Computed values

KIrS2 (R3m), +3% uniaxial strain along [0001] by HSE06 hybrid DFT (remark: without LO-TO splitting) => top zone-centre optical mode 347 cm^-1
AlGaSTe2 (Cc) by MACE-MPA-0 (machine-learned potential) => bulk modulus B 23 GPa
Nd2CuO4-type La2PdO4, lattice fixed to that of La2CuO4 by PET-OMat-S (machine-learned potential) => softest optical mode frequency at q = 0 (negative if unstable) -124.8 cm^-1
Sc4As3S (Cmmm), lattice fixed to that of Sc4As3Se by HSE06 hybrid DFT => density of states N(E) averaged over approximately E_F ± 0.2 eV 0.215 states/eV per atom
zinc blende MgTe, under uniaxial strain of +2% in the [110] direction by AM05 => ΔE vs. the undeformed cell 2.102 meV/atom, longitudinal stress in uniaxial tension (+) or compression (−) 0.707 GPa
AuAlSe2 (Pccm) by rVV10 => volume 26.2 Å³ per atom
In2Al2As3Bi (Amm2) by PET-OMAD-S (machine-learned potential) => enthalpy of formation -0.17 eV per atom
SnHg4Se5 (I-4) by AM05 (remark: doubtful) => conduction-band effective mass 0.64 mₑ
vacancy-ordered double perovskite Cs2ZrBr6 (Fm-3m), on the lattice of Rb2ZrBr6 by DFT (PBEsol) => softest optical mode frequency at q = 0 (negative if unstable) 33.91 cm^-1, one-third of the trace of the high-frequency dielectric tensor 3.849, directionally averaged long-wavelength refractive index 1.962, Δn (n_e − n_o) 0.000
LiSiNO (Pmmn) by GW (G0W0@HSE06) => calculated lowest direct band-gap energy E_dir 6.531 eV
Hf2Pb (Cmcm) by SG4 => volume 21.8 Å³ per atom
ordered In0.5Al0.5P (P-4m2), external pressure of 1.5 GPa by DD-r²SCANH => calculated VBM–CBM gap 2.32 eV; vs experimental value: In0.5Al0.5P (alloy, F-43m): smallest direct gap = 2.69 eV (film, 5 K)
In4GaAs3Sb2 (R3m), external pressure of 3 GPa by r²SCAN+D3(BJ) => calculated VBM–CBM gap 0.00 eV
TiTa2Ru5Al2 (P4/mmm) by DFT (PBEsol) => density of states N(E) averaged over approximately E_F ± 0.2 eV 0.359 states/eV per atom, Hill shear modulus 120.3 GPa, Young's modulus (Voigt–Reuss–Hill average) 309.1 GPa, second-order elastic constant C11 422.8 GPa, second-order elastic constant C12 135.7 GPa, second-order elastic constant C13 151.1 GPa
Ti2Sn (I4/mmm), +1.2% shear strain between [001] and [100] by r2SCAN meta-GGA => density of states N(E) averaged over approximately E_F ± 0.2 eV 1.081 states/eV per atom, mean carrier speed at the Fermi energy 1.886 10⁵ m/s, ΔE vs. the undeformed cell 0.783 meV/atom, shear stress τ 1.148 GPa
NaInS2 (I-42d) by DFT (PBEsol) => enthalpy of formation -0.87 eV per atom
CsBiS2 (R-3m) by TASK => calculated lowest direct band-gap energy E_dir 2.624 eV; vs experimental value: CsBiS2 (β, CsSbS2 type, P21/c): band gap = 1.43 eV
Be2CuInTe4 (I-42m) by DFT-LDA (remark: doubtful) => one-third of the trace of the high-frequency dielectric tensor 9.960, directionally averaged long-wavelength refractive index 3.156
AlGaTe3 (Cc), biaxially strained by +2% in the (100) plane by HSE12s => calculated VBM–CBM gap 1.21 eV
Al6P3As2Sb (Pmm2) by GFN1-xTB (tight binding) => volume 22.0 Å³ per atom
AcSCl (F-43m), +1% biaxial strain in (111), no Poisson relaxation by HSE06 hybrid DFT => calculated lowest direct band-gap energy E_dir 4.808 eV, ΔE vs. the undeformed cell 2.151 meV/atom, ⟨σ_∥⟩ (tension positive) 1.229 GPa
MgLa2ZrO6 (R-3) by r2SCAN meta-GGA => enthalpy of formation -3.58 eV per atom
Sn2ZrS3Se3 (P3m1), external pressure of 1 GPa by rVV10 => softest optical mode frequency at q = 0 (negative if unstable) 23.15 cm^-1
GaInAsSb (P3m1) by PET-OMat-S (machine-learned potential) => enthalpy of formation -0.17 eV per atom